{"formula": "TiAl3-type InPd3", "sg": "I4/mmm, #139", "case": "at 2.5 GPa", "xc": "DFT-PBEsol", "remark": "without LO-TO splitting", "maximum zone-center phonon frequency (no LO-TO splitting) [1/cm]": 214}
{"formula": "tetragonal strontium copper germanide (SrCuGe3)", "sg": "I4mm, #107", "xc": "hybrid DFT (HSE06)", "remark": "without LO-TO splitting", "maximum zone-center phonon frequency (no LO-TO splitting) [1/cm]": 228}
{"formula": "tetragonal nickel gold silicide (NiAu2Si)", "sg": "I4/mmm, #139", "xc": "DFT-PBEsol", "remark": "without LO-TO splitting", "maximum zone-center phonon frequency (no LO-TO splitting) [1/cm]": 209}
{"formula": "rhombohedral hafnium niobium selenide (HfNb3Se6)", "sg": "R-3, #148", "xc": "MACE-MPA-0 (machine-learned potential)", "remark": "without LO-TO splitting", "maximum zone-center phonon frequency (no LO-TO splitting) [1/cm]": 226}
{"formula": "Zr6Ti4AgAu", "sg": "I4/mmm", "xc": "DFT-PBEsol", "remark": "without LO-TO splitting", "maximum zone-center phonon frequency (no LO-TO splitting) [1/cm]": 232}
{"formula": "ZrNbSe4", "sg": "P2/m", "xc": "vdW-DF-cx", "remark": "without LO-TO splitting", "maximum zone-center phonon frequency (no LO-TO splitting) [1/cm]": 277}
{"formula": "orthorhombic intermetallic Nb8Ga", "sg": "Fmmm, #69", "xc": "SevenNet-l3i5 (machine-learned potential)", "remark": "without LO-TO splitting", "maximum zone-center phonon frequency (no LO-TO splitting) [1/cm]": 221}
{"formula": "tetragonal niobium cobalt nickel silicide (NbCoNiSi2)", "sg": "I-4m2, #119", "xc": "PET-OMat-S (machine-learned potential)", "remark": "without LO-TO splitting", "maximum zone-center phonon frequency (no LO-TO splitting) [1/cm]": 530}
{"formula": "tetragonal aluminum nitride (AlN)", "sg": "P4_2/mnm, #136", "case": "at 3 GPa", "xc": "DFT-PBEsol", "remark": "without LO-TO splitting", "maximum zone-center phonon frequency (no LO-TO splitting) [1/cm]": 818, "experimental value": "AlN (F-43m): highest zone-centre phonon = 646 cm⁻¹ (film, infrared spectroscopic ellipsometry)"}
{"formula": "monoclinic Nb4CN", "sg": "C2/m, #12", "xc": "PET-OMat-S (machine-learned potential)", "remark": "without LO-TO splitting", "maximum zone-center phonon frequency (no LO-TO splitting) [1/cm]": 627}
{"formula": "tetragonal intermetallic BaAgGa", "sg": "P4/nmm, #129", "xc": "hybrid DFT (HSE06)", "remark": "without LO-TO splitting", "maximum zone-center phonon frequency (no LO-TO splitting) [1/cm]": 140}
{"formula": "tetragonal intermetallic ZrZnBi", "sg": "I4/mmm, #139", "xc": "DFT (r2SCAN)", "remark": "without LO-TO splitting", "maximum zone-center phonon frequency (no LO-TO splitting) [1/cm]": 231}